First-principles data

Crystal; Symmetry; System; Method; Remark; Result; lab value
BaTeSe2; P4mm; -2% (001) biaxial strain; DFT (PBEsol); doubtful: the k-points may have missed a band edge, or a crossing of bands; density of states within about 0.2 eV of the Fermi level 0.012 states/eV per atom; -
LiMgTlO3; Imm2; -; MACE-MPA-0+D3(BJ) (machine-learned potential); without LO-TO splitting; highest zone-center phonon 522 cm⁻¹; -
TiCu2; Cmcm; -; PBEsol+SOC; -; density of states within about 0.2 eV of the Fermi level 0.543 states/eV per atom; -
Hf2Sn; I4/mcm; in the unit cell of Hf2Ge; DFT (PBEsol); -; "density of states within about 0.2 eV of the Fermi level 0.322 states/eV per atom; Drude plasma energy (mean over directions) 3.640 eV; Drude plasma energy (in the basal plane) 2.943 eV; Drude plasma energy (along c) 4.735 eV; resistivity times mean free path, ρλ (mean over directions) 22.48 10⁻¹⁶ Ω m²; resistivity times mean free path, ρλ (in the basal plane) 31.53 10⁻¹⁶ Ω m²"; -
Pt2Mo-type MoNi2; -; -4.5% equibiaxial strain in (001), other strain components zero; DFT (PBEsol); -; lowest optical phonon at the zone centre (negative if imaginary) 193.9 cm⁻¹; -
CdZn5S6; Pmm2; -; r2SCAN meta-GGA; -; volume 20.4 Å³ per atom; -
Zn2TeS; P1; -; r2SCAN+D3(BJ); -; formation energy -0.62 eV per atom; -
W2RuNi; P4/mmm; -; HSE06 hybrid DFT; -; "density of states within about 0.2 eV of the Fermi level 0.399 states/eV per atom; mean Fermi velocity 6.792 10⁵ m/s; shear modulus (Hill average) 143.3 GPa; Young's modulus (Hill average) 373.3 GPa; elastic constant C11 422.3 GPa; elastic constant C12 315.9 GPa"; -
Ta2Ru2PtCo3; C2/m; -; HISS+SOC; -; computed band gap 0.00 eV; -
ferroelectric LiNbO3; R3c; -; G0W0+BSE; -; "binding energy of the lowest direct exciton 0.863 eV; energy of the lowest bright exciton 4.628 eV; refractive index at 589 nm with excitons 2.280"; refractive index = 2.31
YInAl2N4; I-4; -; DFT-LDA; -; electron effective mass 0.27 electron masses; -
NiAg8; I4/mmm; -; PET-OMat-S (machine-learned potential); without LO-TO splitting; highest zone-center phonon 158 cm⁻¹; -
gold monoiodide; F-43m; -; r2SCAN meta-GGA; -; volume 33.7 Å³ per atom; AuI (P42/ncm): volume = 32.48 Å³/atom (diffraction)
Sc2AuAg3; P4mm; -; PET-OMat-S (machine-learned potential); -; volume 18.9 Å³ per atom; -
CN6O; Pnma; under 8 GPa; r2SCAN+D3(BJ); -; volume 10.0 Å³ per atom; CN6O (Pnma) at ambient pressure: volume = 13.58 Å³/atom (150 K, diffraction)
Zn4SSe2Te; R3m; -; PBEsol+D3(BJ); -; volume 22.8 Å³ per atom; -
HfPdAgSi2; I-4m2; -; optB88-vdW; -; formation energy -0.31 eV per atom; -
Rb2PoBr6; I4/m; -; HSE06 hybrid DFT; -; computed band gap 3.56 eV; -
Sr2Mn2OTe2F2; I4/mmm; -; DFT (PBEsol); -; "shear modulus (Hill average) 32.80 GPa; Young's modulus (Hill average) 83.00 GPa; largest spin moment on one atom 3.778 μB; Poisson's ratio (Hill average) 0.265; longitudinal speed of sound in a polycrystal 4.242 km/s; transverse speed of sound in a polycrystal 2.398 km/s"; -
LaMgPtGe2; I-4m2; on the lattice of SrMgPtGe2; DFT (PBEsol); -; "resistivity from phonons at 300 K (in the basal plane) 20.15 μΩ cm; resistivity from phonons at 300 K (along c) 27.12 μΩ cm; electron-phonon coupling constant λ 0.270; electrons' mean free path at 300 K 11.19 nm"; -
In4Sb3As; P3m1; -; r2SCAN meta-GGA; without LO-TO splitting; highest zone-center phonon 206 cm⁻¹; -
BaInSi2Ge; Imm2; -; optB88-vdW; -; density of states within about 0.2 eV of the Fermi level 0.352 states/eV per atom; -
Al5N2As3; Imm2; -; HSE06 hybrid DFT; -; density of states within about 0.2 eV of the Fermi level 0.023 states/eV per atom; -
Ba2VO4; I4/mmm; +3% (100) biaxial strain; r2SCAN meta-GGA; -; lowest optical phonon at the zone centre (negative if imaginary) -194.5 cm⁻¹; -